Simulation summary

crystal, symmetry, system, expt., theory, remark, maximum atom-resolved spin moment [μB]
Ni2Sn2Sr, #129, -, -, GGA-PBE, -, 0.000
B2Co3Hf2Pt3, #99, in the Hf2Rh3Pt3B2 lattice, -, r²SCAN, -, 1.458
monoclinic copper difluoride, -, "-4.5% [001] uniaxial strain, lateral dimensions fixed", "unstrained CuF2 (monoclinic distorted rutile, P21/c): ordered moment = 0.75 μB (for Cu, neutron powder diffraction)", GGA-PBE, not the ground state, 0.730
Sn2Re2SeTe7, P3m1, -, -, rVV10, doubtful, 0.266
CaF4Fe, #140, -, -, rSCAN, -, 3.706
Sb2CoFeO6, R3, -, -, GGA-PBE, -, 3.742
Nb2Re2S5Se3, P3m1, -, -, DFT-LDA, doubtful, 0.000
F7Mn2NaTl, #44, -, -, PBE+U, -, 4.610
CdMnS3Zn, #44, biaxially strained by -0.75% in the (001) plane, -, PBE+U, -, 4.466
Ba2Fe3LiO6, #69, -, -, r²SCAN, -, 3.550
MnSe3Th, #63, -, -, HSE, not the ground state, 4.354
MnO4Tl4, #2, -, -, PBE+U, -, 4.490